First-principles data

According to PET-MAD-S 1.6 (machine-learned potential), InGa2Al3Sb6 [P31m] (remark: without LO-TO splitting) has a highest phonon wavenumber at q = 0 (without LO–TO splitting) of 314 cm-1. According to DFT-PBE, LiRuN [P63mc] has an average volume per atom of 12.7 Å^3/atom. According to DFT-PBE, ordered Hg0.25Zn0.75S [P3m1] (-0.75% equibiaxial strain in (0001)) (remark: without LO-TO splitting) has a highest phonon wavenumber at q = 0 (without LO–TO splitting) of 324 cm-1. At the AM05 level, HfWS5 [I4mm] shows a DOS within ~0.2 eV of EF of 0.468 states/eV per atom. At the DFT (r2SCAN) level, marcasite-type ruthenium diphosphide (at 8 GPa) shows a calculated minimum vertical band gap of 1.179 eV. According to DFT-PBE, a two-dimensional crystal of NbS2 (niobium(IV) sulfide) (uniaxial ΔL/L0 = -3% along the in-plane direction orthogonal to a shortest lattice vector) has a workfunction of 6.05 eV. According to DFT-PBE, ZrSiC2 [Cm] has a cell parameter a of 27.19 Å, a unit cell dimension b of 3.248 Å, a lattice parameter c of 5.560 Å, a ρ of 4.848 g/cm³, a mean NN distance of 1.994 Å and a conventional unit cell angle β of 90.18 °. According to GFN1-xTB (tight binding), ordered Hf0.25Zr0.75Se2 [P-3m1] (remark: doubtful: it relaxed to a cell whose proportions differ from the given one's by over 8%) has a calculated band-gap energy of 0.04 eV. At the PET-OMat-S (machine-learned potential) level, ordered Sb2Se0.75Te0.25 [P3m1] shows an average volume per atom of 29.8 Å^3/atom. According to MEAM (force field), beta-nickel monoaluminide (-1% equibiaxial strain in (001)) has an average volume per atom of 11.8 Å^3/atom. In experiments on unstrained NiAl (Pm-3m), the volume is 11.96 Å³/atom (diffraction). At the PET-OMAD-S (machine-learned potential) level, ordered Cd0.5Mg0.5Te [P3m1] shows a lowest optical phonon frequency at Γ (imaginary shown as negative) of 30.83 cm-1. At the LAK level, HfMoS5 [I4mm] (remark: doubtful: it includes the strain energy of another functional's geometry) shows an E_f of -0.58 eV per atom. According to HSE06@PBE, ordered AlTe0.25Se0.25S0.5 [P3m1] has a calculated minimum vertical band gap of 1.984 eV. According to DFT-PBEsol, ordered AlAs0.25P0.75 [P-43m] (+0.75% equibiaxial strain in (111)) has an average volume per atom of 21.3 Å^3/atom. At the DFT-PBEsol level, MgZn2O3 [Cmc21] (ε_[010] = -1%, uniaxial) (remark: doubtful) shows a directional harmonic mean hole mass ⟨1/mh*⟩⁻¹ of 0.797 mₑ. At the DFT-PBE level, BaAu4P2 [R-3m] shows an average volume per atom of 21.5 Å^3/atom. According to PBE+D3(BJ), HfCl4 [P2/c] (-1% uniaxial strain along [100]) has a longest Cl bond length in the first coordination shell of 2.648 Å and a mean lateral strain ε_lat of 0.288 %. According to rev-vdW-DF2, AuO2 (gold dioxide) [Fmmm] (initial structure: Fmmm, form 1) has a DOS within ~0.2 eV of EF of 0.798 states/eV per atom and a mean carrier speed at the Fermi energy of 2.386 10⁵ m/s. According to SevenNet-l3i5 (machine-learned potential), Cs2LiVO4 [Cmc21] (-2% equibiaxial strain in (001)) has an average volume per atom of 19.4 Å^3/atom. When unstrained Cs2LiVO4 (Cmc21) is measured, the volume is 19.02 Å³/atom (diffraction). According to PET-MAD-S 1.6 (machine-learned potential), TiO (titanium(II) oxide) [P63/mmc] has an average volume per atom of 9.5 Å^3/atom. As measured, TiO (Fm-3m) has a volume of 9.11 Å³/atom (diffraction). According to B3LYP, ordered Zn0.2Hg0.8S [I-4m2] has a calculated band-gap energy of 1.02 eV. At the vdW-DF2 level, Mg3Ag4In [R-3m] (+0.5% equibiaxial strain in (0001)) shows a calculated band-gap energy of 0.00 eV. At the DFT-PBEsol level, 3R-copper indium oxide shows a lowest optical phonon frequency at Γ (imaginary shown as negative) of 123.5 cm-1. According to DFT-PBEsol, Mg2ZnO3 [I4/mmm] (+1.5% biaxial strain in the (001) plane) has a total (electronic + ionic) dielectric constant of 15.6.